formula & space group & case & theory & volume [Å³ per atom] & experiment \\
\hline
CuTlGeS4 & #82 & - & LDA & 21.5 & - \\
YNiAl5 & P4/mmm & - & BLYP & 18.2 & - \\
Ba2Sn3PbO6 & P1 & - & BEEF-vdW & 22.6 & - \\
BeGaAlSe4 & I-4 & -0.8% biaxial strain in the (001) plane & r²SCAN+D3(BJ) & 21.9 & - \\
cristobalite-type AlPO4 & #82 & - & r2SCAN & 15.4 & AlPO4 (P3221): volume 12.88 Å³/atom (298 K, diffraction) \\
CsNaCdSe2 & #119 & - & r²SCAN-L & 30.7 & - \\
Ga3Al2AsSb4 & R3m & -2.4% uniaxial strain along [0001] & r2SCAN & 27.5 & - \\
C15 HfCr2 & - & - & MACE-MPA-0 (machine-learned potential) & 15.2 & - \\
CaMg4Ge3 & P4/mmm & - & LDA & 21.0 & - \\
BeZnS2 & #156 & -1% [1-100] uniaxial strain & r2SCAN & 16.9 & - \\
Cd3Sn3Bi2AsSb3 & #8 & - & PET-OMAD-S (machine-learned potential) & 34.0 & - \\
BaO4IBr & #41 & - & r2SCAN & 20.5 & - \\
NaAlS2 & R3m & - & r2SCAN & 18.0 & - \\
Cs4ZnP2 & R-3m & - & PBEsol & 40.9 & - \\
Sr2MgZn & #65 & - & PET-MAD-S 1.6 (machine-learned potential) & 32.9 & - \\
GeSi2C2Sn & #156 & - & PBEsol & 15.4 & - \\
NiAl3 & #63 & - & BLYP & 15.4 & - \\
BaLa2Fe & #160 & - & HSE06 & 36.9 & - \\
Au3O2 & #166 & - & AM05 & 16.0 & - \\
Au3Ag & #187 & - & HISS & 17.6 & - \\
AsTaO4 & Cm & - & HSE06 & 14.1 & - \\
NaLi2YP2 & #164 & - & vdW-DF-C09 & 17.4 & - \\
Al3BN3Sb & #156 & - & BLYP & 14.7 & - \\
Cu2HgSnSTe3 & #8 & external pressure of 4.5 GPa & HSEsol & 25.2 & - \\
Na3LuCl6 & #146 & - & r²SCAN+SOC & 25.5 & - \\
Ge2As2Te5 & #164 & -1.5% [11-20] uniaxial strain & vdW-DF-cx & 26.9 & - \\
Zn4S3Se & #115 & external pressure of 8 GPa & PBEsol & 18.3 & - \\
antifluorite Li2O & - & +1.5% [001] uniaxial strain & HSE06 & 8.0 & unstrained Li2O (Fm-3m): volume 8.18 Å³/atom (diffraction) \\
Ca2Rh3As & R-3m & - & PET-OMAD-S (machine-learned potential) & 17.1 & - \\
Mg4Zn3O7 & #139 & - & PET-OMAD-S (machine-learned potential) & 9.5 & - \\
Mg3Ca & #221 & - & HSE06 & 27.3 & - \\
wurtzite BeS & - & - & r2SCAN & 14.5 & - \\